crystal & symmetry & system & observed & theory & remark & result \\
\hline
MoSeTe & P-3m1 & sheet, 1 layer & - & PBE+D3(BJ) & - & theoretical band gap 1.36 eV \\
BaIn₂Al₂ & Imm2 & silicon on the aluminum site (4-fold site), dopant: Si, 10% & - & DFT-PBEsol & - & lattice constant a 4.757 Å; lattice constant b 4.759 Å; lattice constant c 11.44 Å; mean distance from the doped site to its 4 nearest neighbours 2.746 Å; change in volume per atom -0.392 % \\
FeCoB & Fmmm & - & - & DFT-PBE & - & energy of formation -0.28 eV per atom \\
MoC & - & (10-10)-oriented slab, approximately 8 Å thick, with As on the outermost C sites & - & DFT-PBEsol & - & density of states within about 0.2 eV of the Fermi level 0.720 states/eV per atom \\
ordered W₀.₅Mo₀.₅S₂ & Cm & two-dimensional (2D) nanosheet, layer count 2 & W0.5Mo0.5S2 (alloy, P63/mmc): optical gap 1.87 eV (1 layer, reflectance contrast at room temperature) & r²SCAN+D3(BJ) & - & theoretical band gap 1.34 eV \\
Al₈P₃As₂Sb₃ & P3m1 & neutral arsenic antisite on the antimony site (site 1 of 3), 48-atom supercell, elemental reference states & - & MACE-MPA-0 (machine-learned potential) & - & defect formation energy -0.89 eV \\
chalcopyrite ZnGeAs2 & I-42d & Se substituting for As, under +3% of biaxial strain in the (001) plane, 1 in 16 & - & DFT-PBEsol & - & theoretical gap between filled and empty levels 0.000 eV \\
TiVW₂N₂ & Imm2 & (100) surface plane, 6.3 Å thin film & - & PET-OMAD-S (machine-learned potential) & - & surface energy 1.90 J/m² \\
Pb₂Si & Imm2 & (010) surface plane, 20.8 Å thin film & - & DFT (LDA) & doubtful: the cells may differ in a second way, such as a distortion that only some of them made, so their differences needn't come from the stated change & density of states within about 0.2 eV of the Fermi level 0.327 states/eV per atom \\
Pd6Si2Ge & P3 & neutral Si vacancy (site 1 of 2), 27-atom cell & - & DFT-PBEsol & - & density of states within about 0.4 eV of the Fermi level 0.345 states/eV per atom \\
NaLi₃Nb₄N₈ & R-3m & - & - & MACE-MPA-0 (machine-learned potential) & - & shear modulus (Hill average) 83.96 GPa; Young's modulus (Hill average) 207.9 GPa; elastic constant C11 377.0 GPa; elastic constant C12 108.5 GPa; elastic constant C13 43.36 GPa; elastic constant C33 166.2 GPa \\
BaSeS & Cc & (010) surface, 9.6 Å film & - & HSE06@PBE & - & theoretical band gap 2.30 eV \\
Cu & Fm-3m & (001) surface plane, 7.1 Å thin film & Cu (Fm-3m): mean surface energy 1.67 J/m² (solid-vapour, used for boundary data at 1065 C) & DFT-PBE & doubtful: it includes the strain energy of another functional's geometry & surface energy 1.47 J/m² \\
Ru₂CoSn & Fm-3m & neutral tin antisite on the cobalt site, 32-atom supercell & - & DFT-PBEsol & - & mean outward shift of the defect site's first shell of neighbours 0.027 Å; largest shift of a host atom 0.048 Å \\
RbGaF₄ & I-4m2 & (100) surface plane, 14.8 Å thin film & - & HSE06@PBE & - & theoretical band gap 7.13 eV \\
ZrSnSe₄ & C2/m & two-dimensional (2D) nanosheet, layer count 4 & - & PBE+D3(BJ) & - & density of states within about 0.2 eV of the Fermi level 0.256 states/eV per atom \\
rutile SnO2 & P42/mnm & (100) surface, 11.9 Å film & SnO2 (rutile, P42/mnm): ionisation energy 8.5 eV & HSEsol & - & ionization potential 9.25 eV \\
ordered TiGa₀.₅Al₀.₅ & Pmmm & neutral aluminum antisite on the titanium site, 32-atom supercell, elemental reference states & - & PET-MAD-S 1.6 (machine-learned potential) & - & defect formation energy 0.44 eV \\
Ba3Sr & Fm-3m & neutral Sr vacancy, 32-atom cell & - & SCAN & - & density of states within about 0.4 eV of the Fermi level 1.450 states/eV per atom \\
ordered Ge₀.₅Sn₀.₅O₂ & Cmmm & neutral germanium vacancy, 24-atom supercell, elemental reference states & - & MACE-MPA-0 (machine-learned potential) & - & defect formation energy 10.97 eV \\
MgGeN₂ & R-3m & oxygen on the nitrogen site, 1 out of 14 & MgGeN2 (Pna21): band gap 4.28 eV (film, optical transmittance) & DFT (LDA) & - & theoretical widest gap near the Fermi level 2.166 eV; theoretical gap between filled and empty levels 0.000 eV \\
YS & - & (001) film, about 11 Å thick & - & DFT-HSE06 & - & theoretical band gap 0.00 eV \\
Se & Pbam & I substituting for Se, 6.25% I & - & DFT-PBEsol & - & lattice constant a 4.109 Å; lattice constant b 8.241 Å; lattice constant c 2.787 Å; mean distance from the doped site to its 6 nearest neighbours 3.058 Å; change in volume per atom 5.741 % \\
SnPtS₄ & Imma & - & - & SevenNet-0 (machine-learned potential) & - & volume 23.2 Å³ per atom \\